Computed values

- CaZn2P2 (P-3m1), (10-11) facet, film 12.3 angstroms in thickness: DFT (r2SCAN) E_vac − E_VBM 5.03 eV [experiment: CaZn2P2 (P-3m1): ionisation energy 5 eV (powder, photoelectron yield spectroscopy)]
- HfTiN (P3m1), (11-20) facet, film 9.3 angstroms in thickness: DFT-PBEsol work function φ 3.23 eV
- Nb2W3Mo6 (C2/m), (110) surface, 8.8 Å film: DFT (LDA) (remark: doubtful: it includes the strain energy of another functional's geometry) γ_surf 3.39 J/m²
- Ba2CaTaO6 (C2/m), (010) facet, film 11.9 angstroms in thickness: DFT-PBEsol γ_surf 0.97 J/m²
- triclinic niobium trisulfide, substitutional Mo on the Nb site (Mo_Nb) (site 1 of 2), 1 out of 8: vdW-DF-cx (remark: doubtful: it includes the strain energy of another functional's geometry) ΔE_sub 1.64 eV
- Ti6Al2PN (C2/m): hybrid DFT (HSE06) calculated energy band gap 0.00 eV
- Sn2GeSi9 (Pmm2), neutral Si antisite on the Ge site (Si_Ge), relative to the pure elements, supercell of 48 atoms: r²SCAN+rVV10 (remark: doubtful: it includes the strain energy of another functional's geometry) E_f -0.01 eV
- Ru2IrO6 (P-3m1), (10-10) surface, 11.9 Å film: DFT (LDA) work function φ 5.88 eV
- Ta3Cr5N4 (P4mm), Mo substituting for Cr (site 5 of 5), 20% Mo: r²SCAN+SOC (remark: doubtful) N(E) within ~0.4 eV of EF 0.379 states/eV per atom, total spin magnetic moment of the cell 4.733 μ_B, maximum local spin moment 3.159 μ_B, largest magnitude of the atomic orbital moment μL 0.028 μ_B
- Co3PdNi (Cmcm), (001) facet, film 8.1 angstroms in thickness: DFT (r2SCAN) magnetization M 1.36 μB/atom
- ordered Hg0.375Zn0.625S (Pm), neutral vacant Hg site (Vac_Hg) (site 1 of 3), relative to the pure elements, supercell of 32 atoms: DFT (r2SCAN) E_f 2.69 eV
- Mg4Rh2PtAu (R-3m), (10-10) facet, film 3.8 angstroms in thickness: BEEF-vdW (remark: doubtful) N(E) within ~0.2 eV of EF 0.494 states/eV per atom